When pyrite-type RuS2 in Pa-3 is calculated with r2SCAN, the length of lattice vector a is 5.633 Å. In experiments on it, a = 5.6 Å (pyrite, 298 K, X-ray diffraction).

When TiMo in Cmme is calculated with LDA, the length of lattice vector a is 3.089 Å, the cell parameter along the b axis is 4.541 Å, the c is 8.764 Å, the ρ_calc is 7.771 g/cm³, the average nearest-neighbor distance is 2.623 Å and the shortest interatomic distance is 2.623 Å.

We ran PBEsol on a Zn substitutional on Al (next to 6 Al, 2 Ni and 3 Pt) in monoclinic PtNiAl3 in #8 (doped at 1 in 18, biaxially strained by -0.5% in the (11-20) plane) and found that its length of lattice vector a is 7.081 Å, its cell parameter along the b axis is 4.121 Å, its c is 5.015 Å, its average of the 11 shortest interatomic distances from the doping site is 2.752 Å and its relative change in volume per atom is -0.016 %.

When a Te substitutional on P in orthorhombic aluminum phosphide in #44 (doped at 1 in 16, biaxially strained by +0.8% in the (110) plane) is calculated with PBE, the length of lattice vector a is 3.910 Å, the cell parameter along the b axis is 3.924 Å, the c is 5.550 Å, the average of the 4 shortest interatomic distances from the doping site is 2.707 Å and the relative change in volume per atom is 0.903 %.

When orthorhombic CrTaTe4 in #31 is calculated with rev-vdW-DF2, the length of lattice vector a is 3.707 Å, the cell parameter along the b axis is 6.498 Å, the c is 13.27 Å, the ρ_calc is 7.726 g/cm³, the average nearest-neighbor distance is 2.709 Å and the mean interlayer distance is 6.633 Å.

When a Ga substitutional on Si (site 1 of 4) in monoclinic Ti3IrSi4 in #6 (12.5% Ga doping) is calculated with r2SCAN, the length of lattice vector a is 4.909 Å, the cell parameter along the b axis is 3.812 Å, the c is 6.202 Å, the average of the 9 shortest interatomic distances from the doping site is 2.635 Å and the relative change in volume per atom is 0.932 %.

When monoclinic Sn2Ge2SSe3 in #6 is calculated with rev-vdW-DF2, the length of lattice vector a is 4.412 Å, the cell parameter along the b axis is 3.986 Å, the c is 11.26 Å, the ρ_calc is 5.467 g/cm³, the average nearest-neighbor distance is 2.580 Å and the conventional unit-cell parameter β is 90.36 °.

When tetragonal Ga4Sb3Bi in #115 is calculated with PBE, the length of lattice vector a is 4.487 Å and the c is 12.28 Å.

We ran r2SCAN on an O substitutional on N (next to 2 Hf and 4 Zr) in tetragonal Hf4ZrN5 in #139 (10% O doping) and found that its length of lattice vector a is 3.198 Å, its c is 22.66 Å, its average of the 6 shortest interatomic distances from the doping site is 2.287 Å and its relative change in volume per atom is -0.055 %.

When orthorhombic TiMoGe2Si2 in #22 is calculated with PBE, the length of lattice vector a is 4.829 Å, the cell parameter along the b axis is 8.517 Å, the c is 8.662 Å, the ρ_calc is 6.436 g/cm³, the average nearest-neighbor distance is 2.562 Å and the shortest interatomic distance is 2.543 Å.

When Al substituting for Si in TaGeSi in P3212 (16.7% Al) is calculated with PBEsol, the length of lattice vector a is 4.854 Å, the c is 6.693 Å, the average of the 10 shortest interatomic distances from the doping site is 2.746 Å and the relative change in volume per atom is 0.808 %.

We ran PBE on orthorhombic SnGeSi4 in #44 and found that its length of lattice vector a is 4.029 Å, its cell parameter along the b axis is 4.034 Å, its c is 17.16 Å, its ρ_calc is 3.617 g/cm³, its average nearest-neighbor distance is 2.443 Å and its smallest separation between two non-hydrogen atoms is 2.402 Å.

We ran r2SCAN on a Sn substitutional on Si (site 3 of 5) in hexagonal Si5C in #187 (1/30 substitution) and found that its length of lattice vector a is 3.595 Å, its c is 18.21 Å, its average of the 4 shortest interatomic distances from the doping site is 2.472 Å and its relative change in volume per atom is 1.841 %.

We ran PBEsol on Heusler Ni2MnSn in Fm-3m and found that its length of lattice vector a is 5.962 Å. In the lab, it shows a = 6.053 Å (X-ray diffraction).

We ran LDA on tetragonal LaMgSi in #109 and found that its length of lattice vector a is 4.336 Å, its c is 15.40 Å, its ρ_calc is 4.390 g/cm³, its average nearest-neighbor distance is 2.792 Å and its shortest interatomic distance is 2.528 Å.

We ran PBEsol on a Si substitutional on As (site 1 of 5) in trigonal Ga6PAs5 in #156 (5% Si doping) and found that its length of lattice vector a is 3.957 Å, its c is 19.61 Å, its average of the 4 shortest interatomic distances from the doping site is 2.378 Å and its relative change in volume per atom is -0.206 %.

We ran PBE on a Bi substitutional on S in cubic gold(I) sulfide in #224 (1/8 substitution) and found that its length of lattice vector a is 5.428 Å, its average of the 4 shortest interatomic distances from the doping site is 2.667 Å and its relative change in volume per atom is 5.943 %.

When a Se substitutional on As (site 1 of 2) in tetragonal In4SbAs3 in #111 (16.7% Se doping, +3% biaxial strain in the (001) plane) is calculated with PBEsol, the length of lattice vector a is 6.370 Å, the c is 6.075 Å, the average of the 4 shortest interatomic distances from the doping site is 2.782 Å and the relative change in volume per atom is 1.213 %.

When a P substitutional on Se in orthorhombic antimony selenoiodide in #62 (1/8 substitution) is calculated with PBE+D3(BJ), the length of lattice vector a is 8.640 Å, the cell parameter along the b axis is 4.068 Å, the c is 10.39 Å, the average of the 3 shortest interatomic distances from the doping site is 2.623 Å and the relative change in volume per atom is -1.052 %.

We ran r2SCAN on Cl substituting for Te (next to 1 Cd and 3 Zn) in Cd3Zn2Te5 in Imm2 (10% Cl) and found that its length of lattice vector a is 4.538 Å, its cell parameter along the b axis is 22.88 Å, its c is 6.335 Å, its average of the 4 shortest interatomic distances from the doping site is 2.867 Å and its relative change in volume per atom is 1.454 %.

We ran PBE on Pb5S4Te in P-1 and found that its length of lattice vector a is 4.324 Å, its cell parameter along the b axis is 7.471 Å, its c is 9.715 Å, its ρ_calc is 7.473 g/cm³, its average nearest-neighbor distance is 2.986 Å and its mean nearest-neighbour (NN) distance of tellurium for a coordination number of 6 is 3.210 Å.

We ran PBE on ZrTi2N3 in C2/m and found that its length of lattice vector a is 5.369 Å, its cell parameter along the b axis is 9.300 Å and its c is 3.094 Å.

We ran PBEsol on a Ga substitutional on Pb in hexagonal PbGe3 in #186 (1/8 substitution) and found that its length of lattice vector a is 4.177 Å, its c is 13.96 Å, its average of the 4 shortest interatomic distances from the doping site is 2.461 Å and its relative change in volume per atom is -2.165 %.

When a Fe substitutional on Mn in cubic manganese disulfide in #205 (12.5% Fe doping) is calculated with PBE, the length of lattice vector a is 5.506 Å, the average of the 6 shortest interatomic distances from the doping site is 2.272 Å and the relative change in volume per atom is -0.706 %.